Simulation summary

Ba2AgSb (Fm-3m), Cd at the Ag position, substitution level 1/8 / r2SCAN / calculated largest gap near E_F 0.466 eV / calculated E_LUMO − E_HOMO 0.000 eV
Hf3Ge3N8 (Imm2), C substituting for N (next to 2 Ge and 2 Hf), 1 in 16 / HSE06 / calculated largest gap near E_F 1.211 eV / calculated E_LUMO − E_HOMO 1.211 eV / total magnetization of the cell 1 μB / maximum spin magnetic moment on a single atom 0.400 μB
CsH2PO4 (P21/m), Ge at the P position, substitution level 1/4 / r2SCAN / calculated largest gap near E_F 4.965 eV / calculated E_LUMO − E_HOMO 0.378 eV
MgZnO2 (P3m1), N substituting for O (site 4 of 6), 16.7% N / LDA (remark: doubtful) / calculated largest gap near E_F 0.829 eV; vs observed: MgZnO2 (alloy, P63mc): band gap 4.5 eV (film)
SnGe3Si2N8 (Pm), neutral N vacancy (site 4 of 8), 28 atoms/cell / PBE (remark: doubtful) / calculated largest gap near E_F 0.981 eV
Pb4Al2TaNbO12 (I4/mmm), neutral Al interstitial, 40-atom cell / PBE / calculated largest gap near E_F 1.116 eV / calculated E_LUMO − E_HOMO 0.000 eV
zircon-type HfSiO4, neutral Si vacancy, 36 atoms/cell / r2SCAN / calculated largest gap near E_F 4.222 eV / calculated E_LUMO − E_HOMO 0.097 eV; vs observed: undoped HfSiO4 (amorphous): band gap 6.0 eV
ZnSiN2 (R3m) / RPBE+D3 / calculated largest gap near E_F 0.739 eV / calculated E_LUMO − E_HOMO 0.739 eV